Ti4Bi3 [I-43d]
functional: r2SCAN
average volume per atom: 22.0 Å³ per atom

TiW7 [R-3m]
functional: r2SCAN
average volume per atom: 15.8 Å³ per atom

Ti8MoBi2 [C2/m]
functional: r2SCAN
average volume per atom: 18.6 Å³ per atom

Y2Fe3CoSi4 [P-4m2]
functional: r2SCAN
average volume per atom: 15.1 Å³ per atom

CsBiHg2S4 [I222]
functional: r2SCAN+rVV10
average volume per atom: 31.0 Å³ per atom

Ba4Mn3TiO12 [R-3m]
functional: r2SCAN+U
average volume per atom: 12.9 Å³ per atom

ThTeO5 [C2/c]
functional: r2SCAN
average volume per atom: 14.8 Å³ per atom

CsCuGaF6 [Imma]
functional: r2SCAN+U
average volume per atom: 15.1 Å³ per atom

Ni3SnSe4 [C2]
functional: r2SCAN
average volume per atom: 21.3 Å³ per atom

C6H8N10O11 [P-1]
functional: r2SCAN+rVV10
average volume per atom: 9.7 Å³ per atom
observed: volume 10.20 Å³/atom (296 K, diffraction)

Co2RhIr9 [P4/mmm]
functional: r2SCAN
average volume per atom: 13.7 Å³ per atom

Ba6AgTe2I3 [C2/m]
functional: r2SCAN+rVV10
average volume per atom: 42.9 Å³ per atom

Hf6PdBi2 [P-62m]
functional: r2SCAN
average volume per atom: 21.9 Å³ per atom

Hf2AuB2 [Cmmm]
functional: r2SCAN
average volume per atom: 13.7 Å³ per atom

Sr4Al6PoO12 [I-43m]
functional: r2SCAN
average volume per atom: 18.2 Å³ per atom

LiBaPuS3 [Cmcm]
functional: r2SCAN
average volume per atom: 24.7 Å³ per atom